Y2Al3Si2 (C2/m); DFT-HSE06; calculated bandgap energy 0.0 eV
Sc<sub>3</sub>Co<sub>2</sub>Zn (P4/mmm); DFT-HSE06; calculated bandgap energy 0.0 eV
Cu<sub>2</sub>MnSnS<sub>4</sub> (Aem2); SevenNet-l3i5 (machine-learned potential); heat of formation -0.4 eV atom⁻¹
ZrW<sub>2</sub>S<sub>4</sub>Se<sub>2</sub> (P-3m1); GFN1-xTB (tight binding); cell volume per atom 19 Å^3/atom
CsGeBiCl6 (P312), on the lattice of CsGeBiBr6; PET-OMAD-S (machine-learned potential); single-crystal elastic constant C44 1.52 GPa; ν<sub>H</sub> 0.352; aggregate compressional wave velocity V<sub>P</sub> 1.644 km s⁻¹; transverse wave speed c<sub>T</sub> in a polycrystalline solid 0.785 km s⁻¹; Debye temperature from elastic wave velocities 76.47 K
Pt<sub>7</sub>Ni (I4/mmm); SevenNet-l3i5 (machine-learned potential) (remark: not the ground state); heat of formation 0.0 eV atom⁻¹
SiO<sub>2</sub> (P6<sub>3</sub>22), under uniaxial strain of -1% in the [1-100] direction; DFT-HSE06; a-axis lattice constant 5.051 Å; unit cell dimension c 8.563 Å; density 2.102 g/cm3; average nearest-neighbor distance 1.604 Å; shortest O–X distance (X in the first shell) 1.601 Å; longest O bond length in the first coordination shell 1.608 Å [observed: unstrained SiO2 (hexagonal): density 2650 kg/m³ (298 K); unstrained SiO2 (β-tridymite (intermediate), P6322): a = 5.01 Å]
Cs<sub>2</sub>MgClI<sub>3</sub> (Immm); mBJ; electron effective mass m* 0.59 m_e
Fe<sub>7</sub>InN<sub>2</sub> (Fm-3m), -0.75% equibiaxial strain in (001); DFT-HSE06 (remark: doubtful); strain energy per atom 0.941 meV per atom; mean in-plane stress (negative in compression) -2.062 GPa
PtBi (P63/mmc), on the lattice of PtSb; HISS+SOC (remark: doubtful); Fermi velocity averaged over the Fermi surface 9.771 10⁵ m/s
Ti<sub>4</sub>Mn<sub>2</sub>Rh<sub>4</sub>Au<sub>2</sub>Al<sub>3</sub>Ga (Fmm2), under uniaxial strain of +1.5% in the [010] direction; DFT-r2SCAN; D(E) averaged from about 0.4 eV below to about 0.4 eV above E<sub>F</sub> 0.369 states/eV per atom; strain energy per atom 2.121 meV per atom; σ<sub>uniaxial</sub> (tensile > 0) 3.038 GPa
TiSnPtS6 (P3m1), +0.8% biaxial strain in the (0001) plane; r²SCAN+rVV10; strain perpendicular to the (0001) plane -0.780 %
CsCuF6 (R-3), on the lattice of CsAuF6; r²SCAN+rVV10+SOC (remark: doubtful); electron effective mass m* 3.92 m_e
RbKCdO<sub>2</sub> (I4mm), +3% equibiaxial strain in (001), other strain components zero; DFT-HSE06; calculated bandgap energy 2.9 eV
Nb<sub>4</sub>SiC<sub>2</sub>P (P-6m2); DFT-r2SCAN; a-axis lattice constant 3.282 Å; unit cell dimension c 11.83 Å; density 6.845 g/cm3; average nearest-neighbor distance 2.319 Å
barium platinate (P6$_3$/mmc, hexagonal); LDA+SOC; cell volume per atom 14 Å^3/atom
CaZnCdWO<sub>6</sub> (R3); DFT-HSE06; reflectivity at 589 nm 11.90 %; refractive index at a wavelength of 589 nm 2.053; optical extinction coefficient at a wavelength of 589 nm 0.000; refractive index at a wavelength of 193 nm 1.672; optical extinction coefficient at a wavelength of 193 nm 1.159
CdHg<sub>4</sub>Se<sub>5</sub> (I-4), -3% equibiaxial strain in (001); DFT-PBEsol; strain energy per atom 6.739 meV per atom; mean in-plane stress (negative in compression) -1.246 GPa
W<sub>2</sub>V<sub>2</sub>S<sub>5</sub>Te<sub>3</sub> (P3m1), lattice fixed to that of W<sub>2</sub>Mo<sub>2</sub>S<sub>5</sub>Te<sub>3</sub>; HSE06+D3(BJ); D(E) averaged from about 0.4 eV below to about 0.4 eV above E<sub>F</sub> 0.090 states/eV per atom; degree of spin polarisation around E<sub>F</sub> 22.02 %; maximum local spin moment 1.184 Bohr magnetons
LiCaCl3 (Cmc21); r²SCAN+D3(BJ); density 2.323 g/cm3; average nearest-neighbor distance 2.449 Å; a-axis lattice constant 4.799 Å; lattice parameter b 14.45 Å; unit cell dimension c 6.324 Å; average nearest-neighbor distance at the 4-coordinate Ca site 2.765 Å
Mo<sub>3</sub>Se<sub>4</sub> (R-3m); SOGGA (remark: not the ground state; doubtful: a missing or small moment may come from starting with too little spin, or none); D(E) averaged from about 0.2 eV below to about 0.2 eV above E<sub>F</sub> 1.412 states/eV per atom; degree of spin polarisation around E<sub>F</sub> -1.96 %; maximum local spin moment 0.793 Bohr magnetons
C4H6N4O3Te2 (P-1); rev-vdW-DF2; calculated bandgap energy 2.5 eV
paraelectric thiourea (CH<sub>4</sub>N<sub>2</sub>S), under uniaxial strain of +1.2% in the [001] direction; HSE06+D3; calculated bandgap energy 4.6 eV
L-LiTa<sub>3</sub>O<sub>8</sub>; DFT-PBEsol; cell volume per atom 11 Å^3/atom [observed: LiTa3O8 (C2/c): volume 11.41 Å³/atom (diffraction)]
ScTi<sub>3</sub>Bi<sub>2</sub>P<sub>2</sub> (P-6m2), ordering with P3m1 symmetry, 28% of pairs unlike; DFT-PBEsol (remark: doubtful: a label or description may not fit the structure that was computed); heat of formation -0.9 eV atom⁻¹
FeCoPt<sub>2</sub> (P4/mmm); DFT-PBEsol; net magnetization 1.4 μ_B/atom
LuVAsO (Pmma); r²SCAN+D3(BJ); electron effective mass m* 1.14 m_e
Nb<sub>3</sub>NiO<sub>8</sub> (Cm); DFT-HSE06; heat of formation -2.5 eV atom⁻¹
HfTiNbSn (P4mm), +1.6% equibiaxial strain in (001); DFT-HSE06; cell volume per atom 20 Å^3/atom
Ge<sub>4</sub>Se<sub>3</sub>Te (Pm), under uniaxial strain of +0.8% in the [010] direction; r²SCAN+rVV10; cell volume per atom 25 Å^3/atom
BeCdZnSe3 (Imm2); PET-OMAD-S (machine-learned potential); cell volume per atom 22 Å^3/atom
Ca<sub>3</sub>HfMn<sub>2</sub>O<sub>9</sub> (P-3m1), lattice fixed to that of Sr<sub>3</sub>HfMn<sub>2</sub>O<sub>9</sub>; DFT-PBEsol; calculated direct gap E<sub>g</sub>,dir 1.775 eV